First-principles data

We ran HSE06 on lanarkite-type dilead molybdate and found that its calculated smallest direct gap is 4.27 eV, its calculated energy gap including spin-orbit interaction is 3.99 eV, its ρ_calc is 6.77 g/cm3 and its energy relative to the most stable decomposition products is -16 meV/atom. In the lab, it shows a band gap of 4.25 eV (single crystal, optical absorption edge) and a density of 7.1 g/cm³ (single crystal).